Computed values

According to DFT-PBEsol, Mg4SeTe3 (Cmmm) has a volume of 24 A^3/atom.

According to hybrid DFT (HSE06), Ge5SSe2Te2 (R3m) (+2% biaxial strain in the (0001) plane) has a computed smallest valence-to-conduction band gap at the same k-point of 0.887 eV, an E(ε) − E(0) of 5.849 meV atom⁻¹ and an avg. in-plane stress (+ = tension) of 1.905 GPa.

At the DFT-PBEsol level, YScO₄ (Cm) shows a lowest zone-center optical phonon frequency (negative if imaginary) of 163.8 cm⁻¹, an average high-frequency dielectric constant of 4.587 and a long-wavelength index of refraction (isotropic average) of 2.142.

At the MACE-MPA-0 (machine-learned potential) level, InGa2N2As (Imm2) (remark: doubtful: it relaxed to a cell whose proportions differ from the given one's by over 8%) shows a lowest zone-center optical phonon frequency (negative if imaginary) of 62.06 cm⁻¹.

According to evGW@r2SCAN, Rb₄HCl₂Br (P2/m) (ε_[100] = +0.5%, uniaxial) has a computed Eg of 7.0 eV.

At the DFT (LDA) level, LaRhPt (Imma) (remark: doubtful: it includes the strain energy of another functional's geometry) shows an E_f of -0.9 eV atom⁻¹.

At the DFT-PBEsol level, ordered ZrIn₀.₅Al₀.₅ (I-4m2) shows a DOS within ~0.2 eV of EF of 0.601 states/eV per atom, a Fermi-surface average of vF of 3.202 10⁵ m/s, a Voigt–Reuss–Hill shear modulus of 41.44 GPa, an E_Hill of 109.8 GPa, an elastic constant C11 of 148.0 GPa and an elastic constant C12 of 133.6 GPa.

According to r2SCAN+SOC, TaGe (Cmcm) (remark: doubtful: it includes the strain energy of another functional's geometry) has an E_f of 0.0 eV atom⁻¹.

At the AK13 level, half-Heusler HfIrSb (F-43m) shows a mh* (harmonic average over directions) of 0.282 mₑ.

At the rVV10 level, TaN2F4 (P-1) (-3% uniaxial strain along [001]) shows a lowest zone-center optical phonon frequency (negative if imaginary) of 31.26 cm⁻¹.

At the PET-MAD-S 1.6 (machine-learned potential) level, Cu₂CdPbS₂Se₂ (Fmm2) shows an E_f of -0.4 eV atom⁻¹.

At the hybrid DFT (HSE06) level, Ag2LiAsTe2Se2 (C2) shows a volume of 28 A^3/atom.

According to hybrid DFT (HSE06), ordered Hf₀.₅Zr₀.₅O₂ (Pmmn) (strained +1.5% in shear between [010] and [100]) has a computed Eg of 5.9 eV.

At the DFT-PBEsol level, In₃BiTa₄O₁₆ (P1) (remark: doubtful) shows a mh* (harmonic average over directions) of 3.444 mₑ.

At the DFT (r2SCAN) level, Hf₄PbGe (I422) shows an E_f of -0.3 eV atom⁻¹.

At the DFT (LDA) level, Ga₃Al₄N₇ (R3m) shows an electron effective mass of 0.26 mₑ.

At the rev-vdW-DF2 level, CaZr₂Ir₂ (I4/mmm) (under biaxial strain of +1.5% in the (001) plane) shows a volume of 23 A^3/atom.

According to DFT (r2SCAN), AgPb2Br5 (C2/c) (at 1 GPa) has a lowest zone-center optical phonon frequency (negative if imaginary) of 25.98 cm⁻¹, an average high-frequency dielectric constant of 5.613 and a long-wavelength index of refraction (isotropic average) of 2.369.

At the DFT-PBEsol level, AlRuAs (P4/nmm) shows a room-temperature resistivity of 39 μΩ cm.

According to rSCAN, BaWF6 (Fm-3m) has an E_f of -3.1 eV atom⁻¹.

According to LAK, ZnIn₂Te₄ (P-42m) has a computed smallest valence-to-conduction band gap at the same k-point of 1.185 eV. Experimentally, ZnIn2Te4 (I-4) has a smallest direct gap of 1.87 eV (reflectivity).

According to MACE-MPA-0 (machine-learned potential), Pt3In4 (R-3m) has a volume of 20 A^3/atom.

According to DFT (r2SCAN), K₃RbCl₄F₄ (Amm2) (remark: doubtful) has a mh* (harmonic average over directions) of 3.401 mₑ.

According to DFT (r2SCAN), Sc₃Ag₂Zn (P4/mmm) (using the Sc₃Ni₂Zn cell parameters) (remark: without LO-TO splitting) has a top zone-centre optical mode of 267 cm⁻¹.

At the DFT-PBEsol level, rhombohedral BaBiO₃ (under biaxial strain of +0.75% in the (11-20) plane) shows an avg. in-plane stress (+ = tension) of 0.544 GPa.

At the DSH level, BiCrO3 (R3c) shows a computed smallest valence-to-conduction band gap at the same k-point of 4.168 eV and a largest local magnetic moment (spin contribution) of 2.636 Bohr magnetons. In experiments on BiCrO3 (C2/c), the ordered moment is 2.55 μB (for Cr, by neutron diffraction).

At the PBEsol+U level, Cd3ZnSe4 (Cm) shows an electron effective mass of 0.07 mₑ.

According to DFT (r2SCAN), Ba₄Li₃AgP₄ (Imm2) (remark: doubtful) has a static dielectric constant of 23.

At the DFT-PBEsol level, Al₅Bi₃Se₃ (Pmm2) (remark: without LO-TO splitting) shows a top zone-centre optical mode of 398 cm⁻¹.

At the r2SCAN+rVV10 level, RbScZnBr₆ (P312) shows an E_f of -1.8 eV atom⁻¹.

According to DFT (r2SCAN), In₂Al₂PSbAs₂ (Pm) has a lowest zone-center optical phonon frequency (negative if imaginary) of 57.83 cm⁻¹.

According to optB88-vdW, SnGeSiO6 (P312) (-4.5% biaxial strain in the (0001) plane, other dimensions held) has a computed Eg of 3.2 eV.